We ran MACE-MPA-0 (machine-learned potential) on In2PbHfO4 (indium lead hafnium oxide) (space group #164) and found that its formation enthalpy is -1.79 eV atom⁻¹.
We ran GGA-PBEsol on the Co-Au-Cu-Sn compound CoAuCu2Sn4 (space group #10) and found that its formation enthalpy is -0.10 eV atom⁻¹.
We ran MACE-MPA-0 (machine-learned potential) on HfFeNO (space group #160) (remark: without LO-TO splitting) and found that its highest-frequency Γ mode without LO–TO splitting is 511 cm-1.
We ran GGA-PBE on CoNiO2 (cobalt nickel oxide) (space group #10) and found that its lattice parameter a is 3.032 Å, its unit-cell parameter b is 2.895 Å, its lattice constant c is 4.254 Å, its density is 6.655 g/cc, its ⟨dNN⟩ is 2.096 Å and its β (conventional cell) is 90.13 deg.
We ran rigid-ion Morse (force field) on ScAl3O6 (scandium aluminum oxide) (space group #8) ((100)-plane biaxial strain: +3.6%) and found that its strain energy Es is 21.98 meV per atom and its average in-plane stress (σxx + σyy)/2 (tensile > 0) is 9.609 GPa.
We ran r²SCAN on LuScTa2O8 (space group Cm) (-3% uniaxial strain along [100], other dimensions held) and found that its σ_uniaxial (tensile > 0) is -8.313 GPa.
We ran PET-OMAD-S (machine-learned potential) on Al5B2P7 (space group R3m) and found that its mean atomic volume is 17.9 Å3/atom.
We ran GGA-PBE on CaZrGa2Si2 (space group Imm2) (on the lattice of CaZrSn2Si2) and found that its ⟨dNN⟩ is 2.608 Å and its mean distance between the Ga site and its first-shell neighbors is 2.447 Å.
When the Mg-Pd-Ag compound Mg2PdAg (space group #123) is calculated with GGA-PBE, the density of states within about 0.2 eV of the Fermi energy is 0.350 states/eV per atom and the Fermi-surface average of vF is 9.587 10⁵ m/s.
We ran MACE-MPA-0 (machine-learned potential) on Sr2TiHfO6 (strontium titanium hafnium oxide) (space group #123) and found that its formation enthalpy is -3.39 eV atom⁻¹.
When GaBP2 (space group #160) ((0001) in-plane biaxial strain of -4.5%, no out-of-plane cell relaxation) is calculated with r²SCAN, the ⟨dNN⟩ is 2.029 Å, the shortest center-to-vertex distance in the Ga coordination polyhedron is 2.201 Å and the maximum distance from Ga to its first-shell neighbors is 2.296 Å.
We ran GGA-PBEsol on GaAlAsSb (space group #160) (+1% uniaxial deformation along [0001]) and found that its average transverse strain is -0.199 %.
In experiments on Si0.75Ge0.25 (diamond-type random alloy, Fd-3m), the highest zone-centre phonon is 502 cm⁻¹ (film, 300 K, Raman scattering). When GeSi3 (space group #115) is calculated with GFN1-xTB (tight binding) (remark: without LO-TO splitting), the highest-frequency Γ mode without LO–TO splitting is 435 cm-1.
When Ir2TlPb2 (space group P-3m1) (+2.4% uniaxial strain along [0001]) is calculated with GGA-PBEsol, the N(EF) is 0.338 states/eV per atom, the strain energy Es is 1.939 meV per atom and the σ_uniaxial (tensile > 0) is 1.172 GPa.
When SnO (tin monoxide) (space group #31) is calculated with r2SCAN+rVV10 (remark: doubtful: it includes the strain energy of another functional's geometry), the relative energy E_rel (reference: Cmc21 structure) is -51.62 meV per atom.
We ran GGA-PBEsol on Pd3Ni4Ge4Si (space group #107) ((001)-plane biaxial strain: +2%) and found that its density of states within about 0.4 eV of the Fermi energy is 0.433 states/eV per atom, its strain energy Es is 7.370 meV per atom and its average in-plane stress (σxx + σyy)/2 (tensile > 0) is 4.297 GPa.
We ran WC on TiN (titanium nitride) (space group #225) (at 9 GPa) and found that its N(EF) is 0.396 states/eV per atom and its Fermi-surface average of vF is 7.498 10⁵ m/s.
Experimentally, BaF2 (Fm-3m) has a formation enthalpy of -1200 kJ/mol, or -4.146 eV/atom (298 K). We ran GGA-PBEsol on orthorhombic BaF2 (space group Pnma) and found that its formation enthalpy is -3.84 eV atom⁻¹.
When Cr2Cl5 (chromium chloride) (space group #15) is calculated with r²SCAN (remark: doubtful: it includes the strain energy of another functional's geometry), the formation enthalpy is -1.34 eV atom⁻¹.
We ran PET-OMat-S (machine-learned potential) on In5Ga2P4As3 (space group #160) ((11-20)-plane biaxial strain: +3%) and found that its mean atomic volume is 27.3 Å3/atom.
As measured, NaF (Fm-3m) has a band gap of 11.5 eV (approximate value). We ran PBE0@PBE on rock salt sodium fluoride (space group #225) and found that its calculated lowest direct bandgap is 8.945 eV.
We ran PET-OMat-S (machine-learned potential) on SnSi3CGe3 (space group #6) ((001)-plane biaxial strain: +2%) and found that its mean atomic volume is 20.8 Å3/atom.
When BaPd2PAs (space group P4mm) is calculated with PET-MAD-S 1.6 (machine-learned potential), the mean atomic volume is 21.6 Å3/atom.
When K3As (potassium arsenide) (space group #194) is calculated with PET-OMAD-S+D3(BJ) (machine-learned potential), the G_Hill is 8.67 GPa, the Young's modulus (Voigt–Reuss–Hill average) is 21.98 GPa, the stiffness matrix element C11 is 30.73 GPa, the stiffness matrix element C12 is 13.20 GPa, the stiffness matrix element C13 is 4.26 GPa and the stiffness matrix element C33 is 37.17 GPa.